First-principles data

When C4H6N2Te2Pb [Pmmn, No. 59] (P = 1 GPa) is calculated with DD-r2SCANH+SOC, the calculated band gap is 3.22 eV.

When a sheet of SnGeTe4 is calculated with vdW-DF-cx (remark: doubtful), the density of states within about 0.2 eV of the Fermi level is 0.611 states/eV per atom.

When willemite-type zinc germanate (-3% [0001] uniaxial strain) is calculated with PBEsol, the energy relative to the unstrained cell is 6.193 meV/atom and the uniaxial stress, positive in tension is -4.934 GPa.

When Sr2SnTe3 [P-3m1, No. 164] is calculated with MVS, the hole mass (harmonic mean over directions) is 0.608 m_e.

When Os3Pd4 [C2/m, No. 12] (at the lattice parameters of Fe3Pd4) is calculated with BEEF-vdW, the calculated band gap is 0.00 eV.

We ran HSE06 on Cu4Co3IrTe8 [R-3m, No. 166] (remark: doubtful) and found that its calculated band gap is 0.30 eV.

We ran PBEsol on CrRh2Te4 [C2/m, No. 12] and found that its net magnetic moment is 0.45 μB per atom.

When PdBi [Pmma, No. 51] is calculated with rev-vdW-DF2, the density is 11.49 g/cm³, the mean distance to the nearest neighbour is 2.773 Å, the lattice constant a is 5.768 Å, the lattice constant b is 4.181 Å, the lattice constant c is 7.558 Å and the mean distance from the Pd site to its first shell of neighbours is 2.992 Å. Experimentally, PdBi (sobolevskite, P63/mmc) has a density of 11.88 g/cm³ (X-ray density).

When C6H5ClN2 [P-1] is calculated with r2SCAN+D3(BJ), the volume is 11.3 Å³ per atom. Experiment gives it a volume of 12.61 Å³/atom (123 K, diffraction).

We ran LDA on HfTiCoSi2 [I-4m2] and found that its lowest optical phonon at the zone centre (negative if imaginary) is -64.37 cm⁻¹.

When Zn2HfZrN4 [P2/m, No. 10] is calculated with PBEsol, the elastic Debye temperature is 367.7 K.

When Co3Cu2 [R-3m, No. 166] is calculated with HSE06, the density of states within about 0.2 eV of the Fermi level is 0.337 states/eV per atom, the spin polarisation near the Fermi level is -37.49 % and the largest spin moment on one atom is 2.094 μB.